Mg$_2$La$_3$Ag [C2/m], Y$_{La}$ (next to 4 Ag, 6 La and 4 Mg), site fraction 1/12 by DFT (r2SCAN) → DOS within ~0.4 eV of E$_F$ 0.960 states/eV per atom
alpha-ditantalum carbide, La$_{Ta}$, site fraction 1/18 by DFT (r2SCAN) → DOS within ~0.4 eV of E$_F$ 0.376 states/eV per atom
Pd$_3$Ge$_4$ [R$\bar{3}$m] by r²SCAN+rVV10 → DOS within ~0.4 eV of E$_F$ 0.361 states/eV per atom
Sc$_3$Pd$_2$In$_4$ [P$\bar{6}$] by HSEsol → DOS within ~0.4 eV of E$_F$ 0.285 states/eV per atom
V$_2$FeS$_4$ [C2/m] by PBEsol+SOC → DOS within ~0.4 eV of E$_F$ 0.864 states/eV per atom, highest spin magnetic moment among all atomic sites 2.530 μ_B, maximum absolute local orbital moment 0.079 μ_B
BaFeRhP$_2$ [I$\bar{4}$m2], neutral V$_{Ba}$, cell size N$_{atoms}$ = 25 by DFT-PBEsol → DOS within ~0.4 eV of E$_F$ 0.400 states/eV per atom
BaYCo$_4$P$_4$ [P4/mmm], neutral V$_{Y}$, cell size N$_{atoms}$ = 40 by SOGGA11 (remark: doubtful: the cells may be in different spin or electronic states, so their differences needn't come from the stated change) → DOS within ~0.4 eV of E$_F$ 0.747 states/eV per atom
Y9In3O2 [P-3m1] by hybrid DFT (HSE06) → DOS within ~0.4 eV of E$_F$ 0.699 states/eV per atom
A15 trimolybdenum silicide, Sn$_{Si}$, site fraction 1/8 by DFT-PBEsol → DOS within ~0.4 eV of E$_F$ 0.493 states/eV per atom
Zn3Al2Si3N8 [Pm], O substituting for N (site 6 of 8), 1 in 16 by DFT-PBEsol → DOS within ~0.4 eV of E$_F$ 0.185 states/eV per atom
Ca3Ru4Ge4 [I-43m], Zn substituting for Ge, 1 in 12 by hybrid DFT (HSE06) → DOS within ~0.4 eV of E$_F$ 0.383 states/eV per atom
TiMo$_5$Al$_2$ [P$\bar{4}$m2], Zn$_{Al}$, 12.5% Zn-doped by DFT-PBEsol → DOS within ~0.4 eV of E$_F$ 0.714 states/eV per atom
Hf$_3$Ge$_2$ [P4/mbm] by MS2 → DOS within ~0.4 eV of E$_F$ 0.664 states/eV per atom
ScFe$_6$Ge$_6$ [P6/mmm] by LDA+SOC (remark: not the ground state) → DOS within ~0.4 eV of E$_F$ 1.032 states/eV per atom, highest spin magnetic moment among all atomic sites 1.324 μ_B, maximum absolute local orbital moment 0.056 μ_B [lab value: ordered moment 1.52 μB (for Fe, 2 K, powder neutron diffraction)]
Mg3AuN [Pm-3m], O substituting for N, 1 in 8 by DFT (LDA) → DOS within ~0.4 eV of E$_F$ 0.304 states/eV per atom
VPd$_3$ [P6$_3$/mmc] by DFT-PBEsol → DOS within ~0.4 eV of E$_F$ 0.931 states/eV per atom, spin polarization P close to the Fermi level 45.74 %, highest spin magnetic moment among all atomic sites 0.962 μ_B
SrCuO$_2$ [Cmmm] by hybrid DFT (HSE06) → DOS within ~0.4 eV of E$_F$ 0.146 states/eV per atom
ScIBr [P2$_1$/m] by SCAN+rVV10 → DOS within ~0.4 eV of E$_F$ 0.711 states/eV per atom
NbW3Al2N6 [R3], C substituting for N (site 3 of 4), 16.7% C by DFT (r2SCAN) → DOS within ~0.4 eV of E$_F$ 0.342 states/eV per atom
Sr2RuCuZn6 [C2/m] by MS-B86bl → DOS within ~0.4 eV of E$_F$ 0.441 states/eV per atom
MnPt$_{14}$Pd [P4/mmm], neutral Pd$_{Pt}$ (site 2 of 5), cell size N$_{atoms}$ = 32 by hybrid DFT (HSE06) → DOS within ~0.4 eV of E$_F$ 0.655 states/eV per atom, spin polarization P close to the Fermi level -33.37 %, total magnetic moment per cell 23.54 μ_B, highest spin magnetic moment among all atomic sites 4.349 μ_B
LaAuGa$_2$Al$_4$ [P4/mmm] by HSEsol → DOS within ~0.4 eV of E$_F$ 0.205 states/eV per atom
RhCo3Ag2 [P1] by hybrid DFT (HSE06) → DOS within ~0.4 eV of E$_F$ 0.359 states/eV per atom, spin polarization P close to the Fermi level -30.28 %, highest spin magnetic moment among all atomic sites 2.258 μ_B
Ca2ScRh7P3 [I-4m2], neutral Rh vacancy (site 2 of 4), 26-atom cell by HSE12s → DOS within ~0.4 eV of E$_F$ 0.457 states/eV per atom